Computed values

indium phosphide, +1.2% shear, axes [110] and [001] by GGA-PBEsol (remark: without LO-TO splitting) → ω_max(Γ) 297 cm⁻¹; vs experimental value: unstrained InP (zinc blende, F-43m): highest zone-centre phonon 305 cm⁻¹ (single crystal, 300 K, Raman scattering)
monoclinic GaPS2Se2 (space group C2) by PET-OMat-S+D3(BJ) (machine-learned potential) (remark: without LO-TO splitting) → ω_max(Γ) 517 cm⁻¹
trigonal Sn5C4Si3 (space group P3m1) by PET-MAD-S 1.6 (machine-learned potential) (remark: without LO-TO splitting) → ω_max(Γ) 863 cm⁻¹
rhombohedral CdGa4P4Se (space group R3m), +3.6% shear, axes [1-100] and [11-20] by r2SCAN+D3(BJ)-ATM → calculated band gap 1.50 eV
rhombohedral LuCoH6 (space group R-3m) by GAM (remark: without LO-TO splitting) → ω_max(Γ) 1889 cm⁻¹
orthorhombic SrNiSi3 (space group Fmm2) by HSE → calculated band gap 0.00 eV
Nb3Zn2 (space group I4/mmm), on the lattice of Nb3Au2 by r2SCAN+SOC → calculated band gap 0.00 eV
trigonal Pd2SeS3 (space group P-3m1) by r2SCAN+D3(BJ) → N(E) within ~0.4 eV of EF 0.320 states/eV per atom, maximum phonon frequency at Γ (simulation cell) 335.0 cm⁻¹, mixing enthalpy with respect to P-3m1 PdSe2 and P-3m1 PdS2 0.861 meV/atom
NbRhAl2 (space group P4/mmm) by r²SCAN → formation energy -0.77 eV atom⁻¹
hexagonal BaPdO3 (space group P63mc), uniaxial [11-20] strain of +2.4% by HSE → calculated band gap 3.33 eV
MgLa2GeO6 (space group R-3), +3% uniaxial strain along [11-20] by GGA-PBEsol → wavenumber of the lowest-lying optical phonon at the Brillouin zone centre (negative if imaginary) 41.60 cm⁻¹, mean clamped-ion dielectric constant 4.782, long-wavelength index of refraction (isotropic average) 2.187
cubic boron nitride (space group F-43m), +2.25% shear, axes [110] and [001] by AM05 → wavenumber of the lowest-lying optical phonon at the Brillouin zone centre (negative if imaginary) 1023 cm⁻¹